DFT results

| Compound | Symmetry | Case | Functional | Remark | Result | measured |
|---|---|---|---|---|---|---|
| orthorhombic Na₂SnP₂ | Pnma, orthorhombic | - | DFT-HSE06 | - | calculated minimum direct energy gap 0.95 eV | - |
| orthorhombic thallium fluoride(100) | Pbcm, orthorhombic | - | r2SCAN+rVV10 | - | ionization energy 5.88 eV | - |
| tetragonal niobium arsenide | I4₁md, tetragonal | - | DFT-r2SCAN | - | enthalpy of formation -0.79 eV/atom | - |
| rhombohedral GdCuO₃ | R3̄c, rhombohedral | - | DFT-r2SCAN | - | site magnetic moment (max.) 6.86 Bohr magnetons; spontaneous magnetization 0.00 T; ferromagnetic stabilization energy relative to the lowest competing magnetic order -62 meV per magnetic atom | - |
| GaN: GaN with 1 C, 1 Si and 2 H added, and 1 Ga removed, in charge state +2, structure f59906 | - | - | Our DFT code (PBEsol) | - | energy difference ΔE with respect to the starting configuration -4.45 eV | - |
| trigonal Na₂ScO₂F | P3̄m1, trigonal | - | DFT-r2SCAN | - | self-trapping energy for holes 0.49 eV; hole polaron level depth (ε_pol − E_VBM) 1.53 eV | - |
| inverse perovskite Ba₃PbO(110) | - | alternative termination | DFT-r2SCAN | - | surface formation energy 0.83 J/m2 | - |
| Tb2W2C3 | C2/m | - | DFT-r2SCAN | 4f levels left out | calculated E_gap 0.00 eV | - |
| CdTe with 50% ZnTe, doped with 10^18.2 cm⁻³ Na, grown at 1000 °C with anion share 0.7 | - | - | VASP (PBEsol with hybrid band edges) | - | log10 of the p-type carrier density in 1/cm³ 17.30; acceptor ionization energy E_A 0.0472 eV; base-10 logarithm of the compensating charge per cubic centimeter 17.9; supersaturation (μ − μ_sat) -0.351 eV | - |
| Ti4Cd5N3 | R-3m | - | DFT-r2SCAN | - | elongation of the equilibrium crystal habit 1; flatness of the equilibrium crystal shape 3.05; percentage area of the main crystallographic form in the equilibrium habit 59 %; Wulff-shape surface energy Σγ_hkl A_hkl/ΣA_hkl 0.65 J/m2; formation energy at a particle size of 5 nm -0.918 eV/atom; equilibrium morphology sphericity 0.70 | - |
| Tl impurity in Cu at 230 °C and −1.5 GPa | - | - | PBEsol energies in the five-frequency model | positive pressure is hydrostatic tension | overall activation energy for diffusion of solute atoms 1.84 eV | - |
| BaSrSb | I4/mmm | (110) surface | RPBE | on (110), nearest to Sr | RPBE energy barrier for dissociative chemisorption of NH₃(g) 0.30 eV; dissociation barrier of adsorbed NH₃ (RPBE) 0.97 eV; RPBE energy of the NH₃ dissociation transition state relative to the gas-phase molecule and clean surface 0.30 eV; E_ads(dissociated NH₃, adjacent fragments, RPBE) -1.74 eV | - |
| tetragonal CsCuO | I4/mmm, tetragonal | - | r2SCAN+rVV10 | - | mean atomic volume 23.7 Å^3/atom | CsCuO (Ama2): volume = 25.60 Å³/atom (diffraction) |
| 30 nm film of Ga₂₄In₁₂N₃₆ doped with barium | - | - | HSE06 configuration-coordinate curves | - | electron-capture barrier energy 0.109 eV | - |
| cubic NaLi₂Au(111) | Fm3̄m, cubic | - | RPBE | - | RPBE energy barrier for dissociative chemisorption of NH₃(g) 1.06 eV; dissociation barrier of adsorbed NH₃ (RPBE) 1.41 eV; RPBE energy of the NH₃ dissociation transition state relative to the gas-phase molecule and clean surface 1.06 eV; non-dissociative NH₃ adsorption energy with the RPBE functional -0.35 eV; E_ads(dissociated NH₃, adjacent fragments, RPBE) 0.15 eV | - |
| alpha-dysprosium(III) sulfide | - | - | DFT-r2SCAN | - | enthalpy of formation -2.40 eV/atom | - |
| rhombohedral SrB₂S₄ | R3̄, rhombohedral | - | PBEsol ΔSCF | - | Stokes shift ΔS for Ce³⁺ ions 0.32 eV | - |
| LaRhAs | P63/mmc | - | DFT-r2SCAN | - | mean atomic volume 22.0 Å^3/atom | LaRhAs (I41md): volume = 21.84 Å³/atom (diffraction) |
| rhombohedral NaAs₄O₆Cl | R3m, rhombohedral | - | vdW-DF3-opt2 | - | enthalpy of formation -1.38 eV/atom | - |
| Ba3Sc2O5I2 | I4/mmm | - | an optimally tuned hybrid with spin-orbit coupling | - | calculated E_gap 5.99 eV | - |
| MgPt2Sb | Fm-3m | - | DFT-r2SCAN | - | calculated E_gap 0.00 eV | - |
| zinc-blende BP | F-43m | - | r2SCAN+rVV10 | - | modulus of rigidity (G) 174 GPa; tensile modulus 390 GPa | shear modulus = 136 GPa, Young's modulus = 362 GPa (polycrystal, nanoindentation) |
| orthorhombic barium imide(001) | Cmcm, orthorhombic | - | r2SCAN+rVV10 | - | ionization energy 2.03 eV | - |
| cubic Na₄Pd₉Pb₃(110) | Pm3̄m, cubic | - | r2SCAN+rVV10 | - | surface formation energy 0.80 J/m2 | - |
| Si with 25% Ge, doped with 10^19.5 cm⁻³ Ga, grown at 900 °C | - | - | HSE (25% exact exchange in Si, 33% in Ge) defect energies with mass action | - | log10 of the p-type carrier density in 1/cm³ 19.50; supersaturation (μ − μ_sat) -0.198 eV | - |
| monoclinic Sr₂BiCoO₆ | P2₁/c, monoclinic | - | r2SCAN+U | - | site magnetic moment (max.) 2.93 Bohr magnetons; spontaneous magnetization 0.00 T; ferromagnetic stabilization energy relative to the lowest competing magnetic order -72 meV per magnetic atom | - |
| ZnBe2O3 | Cc | - | G₀W₀@r2SCAN | - | lowest direct QP gap from one-shot GW starting from r2SCAN 6.59 eV; difference between the direct and fundamental band gaps (G0W0 from r2SCAN) 0.00 eV | - |
| monoclinic Rb₂Te₂S | Cc, monoclinic | - | DFT-HSE06 | - | calculated minimum direct energy gap 1.44 eV | - |
| 1×10¹³ cm⁻³ Zn-doped GaAs with +0.45% lattice strain | - | - | VASP (r2SCAN) | the next with an even envelope | spacing to the next energy level 17.0 meV | - |
| monoclinic RhPdSi₂ | P2₁/c, monoclinic | species: O2 | DFT-r2SCAN | - | −ΔE_rxn for O₂ uptake 8.83 eV per molecule; gravimetric O₂ uptake in the first step 6.0 % | - |
| Be3As2O6 | I-43m | - | DFT-r2SCAN | - | net magnetization 0.00 μB per atom | - |
| cubic BaLaRh₄ | F4̄3m, cubic | - | DFT-PBE | - | net magnetization 0.00 μB per atom | - |